First-principles data

monoclinic BaWN3 (P21/c) | DD-RSH-CAM with spin-orbit coupling | calculated band gap: 2.43 eV
trigonal K3BrCl2 (P-3m1) | HSE | calculated band gap: 5.80 eV
hexagonal gallium iodate (P63) | HSE | calculated band gap: 4.89 eV [experimental value: optical gap = 3.94 eV (at an unstated temperature, by optical measurement)]
monoclinic Sr7Al12HfO24Se2 (Cm) | HSE | calculated band gap: 2.03 eV
Al4Se3 (Pnnm) | HSE | calculated band gap: 0.66 eV
orthorhombic CdGaSbTe (Pmn21) | HSE | calculated band gap: 0.95 eV
Pb3Ti2O7 (I4/mmm) | HSE | calculated band gap: 2.59 eV
triclinic Ag16Be8Si8Te31Se (P1) | HSEsol | calculated band gap: 1.71 eV